PbLi₂GeS₃Se (Cm, #8), (010)-plane biaxial strain: -1%
functional: r2SCAN
lattice constant a: 7.931 Å
lattice constant b: 9.312 Å
lattice constant c: 6.076 Å
density: 4.522 g/cm³
mean distance to the nearest neighbour: 2.376 Å
shortest distance from Li to its first shell of neighbours: 2.429 Å

In5Ga2As7 (I-4m2)
functional: r2SCAN
lattice constant a: 4.227 Å
lattice constant c: 41.99 Å
density: 5.481 g/cm³
mean distance to the nearest neighbour: 2.573 Å

MgBaPF (P4/nmm, #129)
functional: r2SCAN
lattice constant a: 4.313 Å
lattice constant c: 9.508 Å
density: 3.973 g/cm³
mean distance to the nearest neighbour: 2.617 Å
experiment: a = 4.31, c = 9.503 Å (LaOAgS-type (1111) tetragonal, 293 K, powder XRD)

gallium monosulfide (GaS) (R3m, #160)
functional: r2SCAN+D3(BJ)
lattice constant a: 3.577 Å
lattice constant c: 23.19 Å
density: 3.947 g/cm³
mean distance to the nearest neighbour: 2.326 Å
shortest distance from Ga to another atom: 2.325 Å
experiment: a = 3.601, c = 23.38 Å (3-layer polytype, powder, X-ray diffraction); GaS (P63/mmc): density = 3.8 g/cm³

ordered Ga₀.₄Al₀.₆N (Imm2, #44), at p = 20 GPa
functional: r2SCAN
lattice constant a: 3.045 Å
lattice constant b: 15.22 Å
lattice constant c: 4.294 Å
density: 4.845 g/cm³
mean distance to the nearest neighbour: 1.848 Å
shortest distance from N to its first shell of neighbours: 1.833 Å

ordered In₀.₈Ga₀.₂As₀.₂Sb₀.₈ (R3m, #160)
functional: r2SCAN
lattice constant a: 4.516 Å
lattice constant c: 55.37 Å
density: 5.557 g/cm³
mean distance to the nearest neighbour: 2.726 Å

ordered Sn₀.₂₅Ge₀.₇₅O (P1, #1)
functional: r2SCAN+rVV10
lattice constant a: 4.809 Å
lattice constant b: 5.114 Å
lattice constant c: 5.348 Å
density: 5.064 g/cm³
mean distance to the nearest neighbour: 1.936 Å
shortest distance from Ge to its first shell of neighbours: 1.893 Å

NaK₂Sb (F-43m, #216)
functional: HSE06
lattice constant a: 8.127 Å
density: 2.759 g/cm³
mean distance to the nearest neighbour: 3.519 Å

dilithium oxide (Li₂O) (Fm-3m, #225)
functional: r2SCAN
lattice constant a: 4.573 Å
density: 2.075 g/cm³
mean distance to the nearest neighbour: 1.980 Å
shortest distance from Li to its first shell of neighbours: 1.980 Å
longest distance from Li to its first shell of neighbours: 1.980 Å
experiment: a = 4.63 Å (cF12), density = 2.013 g/cm³ (298 K)

Cd₅MgSe₂Te₄ (P3m1, #156)
functional: r2SCAN
lattice constant a: 4.528 Å
lattice constant c: 22.18 Å
density: 5.292 g/cm³
mean distance to the nearest neighbour: 2.747 Å

AgPd₂Lu (C2/m, #12)
functional: r2SCAN
lattice constant a: 5.955 Å
lattice constant b: 5.958 Å
lattice constant c: 3.883 Å
density: 11.95 g/cm³
mean distance to the nearest neighbour: 2.863 Å
mean distance from Ag to its 12 nearest neighbours: 2.902 Å

KAuS (Pnma)
functional: r2SCAN
lattice constant a: 10.42 Å
lattice constant b: 6.077 Å
lattice constant c: 5.884 Å
density: 4.780 g/cm³
mean distance to the nearest neighbour: 2.600 Å

ordered Mg₀.₂₅Cd₀.₅Hg₀.₂₅Se (I-42m, #121), (001)-plane biaxial strain: -2.4%
functional: HSE06
lattice constant a: 5.949 Å
lattice constant c: 12.63 Å
density: 5.688 g/cm³
mean distance to the nearest neighbour: 2.599 Å
shortest distance from Cd to its first shell of neighbours: 2.645 Å
longest distance from Cd to its first shell of neighbours: 2.645 Å

Hf₂NaN₃ (P-3m1, #164), (0001)-plane biaxial strain: +0.5%
functional: HSE06
lattice constant a: 3.256 Å
lattice constant c: 8.320 Å
density: 9.175 g/cm³
mean distance to the nearest neighbour: 2.231 Å
shortest distance from Na to its first shell of neighbours: 2.590 Å
longest distance from Na to its first shell of neighbours: 2.590 Å

Cs2Ac2SeS3 (Pm), +1.6% uniaxial strain along [100]
functional: r2SCAN
lattice constant a: 7.947 Å
lattice constant b: 4.497 Å
lattice constant c: 8.568 Å
density: 5.094 g/cm³
mean distance to the nearest neighbour: 3.182 Å
shortest distance from Ac to its first shell of neighbours: 3.015 Å

Sn2PtSSe5 (P3m1), at 4 GPa
functional: r2SCAN+rVV10
lattice constant a: 3.725 Å
lattice constant c: 16.35 Å
density: 7.261 g/cm³
mean distance to the nearest neighbour: 2.600 Å

boron monophosphide (BP) (P6₃/mmc, #194)
functional: r2SCAN+rVV10
lattice constant a: 3.202 Å
lattice constant c: 7.935 Å
density: 1.969 g/cm³
mean distance to the nearest neighbour: 1.849 Å
mean distance from P to its 3 nearest neighbours: 1.849 Å
experiment: BP (sphalerite, F-43m): density = 2.9 g/cm³ (low-temperature form)

RbBeCl3 (Cmc21)
functional: r2SCAN
lattice constant a: 6.925 Å
lattice constant c: 5.759 Å
density: 2.462 g/cm³
mean distance to the nearest neighbour: 2.276 Å
shortest distance from Rb to its first shell of neighbours: 3.367 Å
longest distance from Rb to its first shell of neighbours: 3.877 Å

zinc monoselenide (ZnSe)
functional: r2SCAN
lattice constant a: 5.666 Å
density: 5.271 g/cm³
mean distance to the nearest neighbour: 2.453 Å
mean distance from Se to its 4 nearest neighbours: 2.453 Å
experiment: a = 5.67 Å (298 K), density = 5.16 g/cm³

gallium mononitride (GaN), +2.4% [11-20] uniaxial strain
functional: r2SCAN
lattice constant a: 3.189 Å
lattice constant c: 5.173 Å
density: 6.009 g/cm³
mean distance to the nearest neighbour: 1.952 Å
shortest distance from Ga to its first shell of neighbours: 1.952 Å
longest distance from Ga to its first shell of neighbours: 1.963 Å
experiment: unstrained GaN (P63mc): a = 3.19 Å (300 K); unstrained GaN (wurtzite, P63mc): density = 6.1 g/cm³ (300 K)

Zn₂Pt₂Ba (I4/mmm, #139)
functional: r2SCAN
lattice constant a: 4.367 Å
lattice constant c: 10.96 Å
density: 10.46 g/cm³
mean distance to the nearest neighbour: 2.742 Å

Ti₂ZrGeO₈ (Cmmm, #65)
functional: HSE06
lattice constant a: 6.464 Å
lattice constant b: 6.551 Å
lattice constant c: 6.038 Å
density: 5.035 g/cm³
mean distance to the nearest neighbour: 1.933 Å

Ta₃P₅ (Cmcm, #63)
functional: r2SCAN
lattice constant a: 4.925 Å
lattice constant b: 11.40 Å
lattice constant c: 10.78 Å
density: 7.655 g/cm³
mean distance to the nearest neighbour: 2.402 Å
shortest distance from Ta to its first shell of neighbours: 2.463 Å

AgBGeO4 (I-4)
functional: HSE06
lattice constant a: 4.875 Å
lattice constant c: 7.067 Å
density: 5.050 g/cm³
mean distance to the nearest neighbour: 1.641 Å

Ga₂SeTe₂ (Imm2, #44), (001)-plane biaxial strain: +2%
functional: r2SCAN
lattice constant a: 4.230 Å
lattice constant b: 12.46 Å
lattice constant c: 5.866 Å
density: 5.087 g/cm³
mean distance to the nearest neighbour: 2.483 Å
shortest distance from Te to its first shell of neighbours: 2.660 Å

In₃Pd₂ (P-3m1, #164), +2.4% [0001] uniaxial strain
functional: r2SCAN
remark: doubtful: the k-mesh, or the interpolation on it, may be too coarse
lattice constant a: 4.515 Å
lattice constant c: 5.708 Å
shortest distance from In to its first shell of neighbours: 2.748 Å
experiment: unstrained In3Pd2 (P-3m1): a = 4.537, c = 5.508 Å

PbCa₂Te₃ (P-3m1, #164)
functional: r2SCAN
lattice constant a: 4.552 Å
lattice constant c: 11.21 Å
density: 5.530 g/cm³
mean distance to the nearest neighbour: 3.214 Å

ordered Cs₀.₂₅K₀.₂₅Rb₀.₅LiTe (I4mm, #107)
functional: r2SCAN
lattice constant a: 7.010 Å
lattice constant c: 16.04 Å
density: 3.712 g/cm³
mean distance to the nearest neighbour: 3.138 Å

gamma-CuI (F-43m)
functional: r2SCAN
lattice constant a: 6.023 Å
density: 5.791 g/cm³
mean distance to the nearest neighbour: 2.608 Å
mean distance from Cu to its 4 nearest neighbours: 2.608 Å
experiment: a = 6.043 Å (sphalerite, 298 K), density = 5.62 g/cm³ (cubic)

barium orthovanadate (Ba₃V₂O₈) (R-3m, #166), -1.5% [1-100] uniaxial strain
functional: r2SCAN
lattice constant a: 5.733 Å
lattice constant c: 21.42 Å
density: 5.191 g/cm³
mean distance to the nearest neighbour: 1.929 Å
shortest distance from Ba to its first shell of neighbours: 2.622 Å
longest distance from Ba to its first shell of neighbours: 2.966 Å
experiment: unstrained Ba3V2O8 (R-3m): a = 5.78, c = 21.34 Å (single crystal, 298 K), density = 5.14 g/cm³

CdI2-type silicon(IV) sulfide, (0001)-plane biaxial strain: +3%
functional: HSE06+D3
lattice constant a: 3.355 Å
lattice constant c: 5.894 Å
density: 2.665 g/cm³
mean distance to the nearest neighbour: 2.321 Å
shortest distance from S to its first shell of neighbours: 2.321 Å
longest distance from S to its first shell of neighbours: 2.321 Å
experiment: unstrained SiS2 (orthorhombic, Ibam): density = 2.04 g/cm³

Ba3SrNb2O9 (P-3m1)
functional: r2SCAN
lattice constant a: 5.958 Å
lattice constant c: 7.644 Å
density: 5.860 g/cm³
mean distance to the nearest neighbour: 2.173 Å
shortest distance from Nb to its first shell of neighbours: 1.894 Å
longest distance from Nb to its first shell of neighbours: 1.894 Å